First-principles data

Measurements on MnCl2 (R-3m) find a formation enthalpy of -481.3 kJ/mol, or -1.663 eV/atom (hexagonal).
Task: estimate the r2SCAN+rVV10 result for scacchite (MnCl2) in R-3m, No. 166.
Answer: E_form -1.7 eV/atom

Q: What does r2SCAN give for RbNaMg2H6 in Fm-3m, No. 225?
A: The E_form is -0.3 eV/atom.

Task: estimate the r2SCAN+rVV10 result for CsSeCN in Pnma, No. 62.
Answer: E_form -0.5 eV/atom

Task: estimate the r2SCAN result for B2 FeRh in Pm-3m, No. 221.
Answer: E_form -0.2 eV/atom

Task: estimate the r2SCAN result for schiavinatoite (NbBO4).
Answer: E_form -2.8 eV/atom

Task: estimate the PBE result for NaCuAs in P63/mmc, No. 194.
Answer: E_form -0.2 eV/atom

Task: estimate the r2SCAN+rVV10 result for PbHfBr6 in R-3.
Answer: E_form -1.4 eV/atom

Q: What does r2SCAN+rVV10 give for Ba4OI3Cl3 in P63mc?
A: The E_form is -2.7 eV/atom.

Task: estimate the HSE06+D3 result for AgPb2Br5 in C2/c.
Answer: E_form -0.8 eV/atom

Task: estimate the r2SCAN result for BiMg2InO6 in R3, No. 146.
Answer: E_form -2.0 eV/atom

Q: What does r2SCAN give for HgZr(AsO4)2 in C2/m, No. 12?
A: The E_form is -1.8 eV/atom.

Task: estimate the r2SCAN result for AuSbI3Br in P1, No. 1.
Answer: E_form -0.3 eV/atom

As measured, TiH2 (Fm-3m) has a formation enthalpy of -144 kJ/mol (cubic, 298 K).
Task: estimate the r2SCAN result for cubic TiH2.
Answer: E_form -0.5 eV/atom

Task: estimate the r2SCAN result for Nb3Pt in Cm.
Answer: E_form -0.4 eV/atom

Q: What does r2SCAN+rVV10 give for K2AuC6 in P-3m1, No. 164?
A: The E_form is -0.1 eV/atom.

Q: What does r2SCAN+rVV10 give for In2SiS4 in P2, No. 3?
A: The E_form is -0.6 eV/atom.

Task: estimate the r2SCAN result for Th2Si in I4/mcm.
Answer: E_form -0.6 eV/atom

Q: What does r2SCAN give for Ba3Hf2O7 in I4/mmm?
A: The E_form is -3.5 eV/atom.

Q: What does r2SCAN give for CaNiCd2 in Cmcm, No. 63?
A: The E_form is -0.2 eV/atom.

Q: What does r2SCAN+rVV10 give for IrTe in P63/mmc, No. 194?
A: The E_form is 0.1 eV/atom.

Task: estimate the r2SCAN+rVV10 result for Tl2PtSiS4 in I4/mcm, No. 140.
Answer: E_form -0.6 eV/atom

Task: estimate the r2SCAN result for Ca2AuIn in P4/mmm, No. 123.
Answer: E_form -0.7 eV/atom

Q: What does LDA give for HgPbBi in P3m1, No. 156?
A: The E_form is 0.1 eV/atom.

Experimentally, ScAu (Pm-3m) has a formation enthalpy of -152 kJ/mol.
Q: What does r2SCAN give for ScAu in Pm-3m, No. 221?
A: The E_form is -0.9 eV/atom.

Task: estimate the r2SCAN result for Li2NiH4 in P4/mmm, No. 123.
Answer: E_form -0.3 eV/atom

Task: estimate the r2SCAN result for Li3Cu in Fm-3m, No. 225.
Answer: E_form 0.1 eV/atom

Q: What does r2SCAN+rVV10 give for AgCrSe2 in R3m, No. 160?
A: The E_form is -0.6 eV/atom.

Q: What does r2SCAN give for FeTiS in F-43m, No. 216?
A: The E_form is -0.6 eV/atom.

Q: What does PBEsol give for Ba2CuRhN2 in Pmmm, No. 47?
A: The E_form is -0.4 eV/atom.

Q: What does r2SCAN+rVV10 give for KCaAs in P4/nmm, No. 129?
A: The E_form is -1.0 eV/atom.

Task: estimate the r2SCAN+D4 result for GaNbCl6 in R-3, No. 148.
Answer: E_form -1.4 eV/atom

Q: What does r2SCAN+rVV10 give for NaZr2Te6 in Pmm2, No. 25?
A: The E_form is -0.9 eV/atom.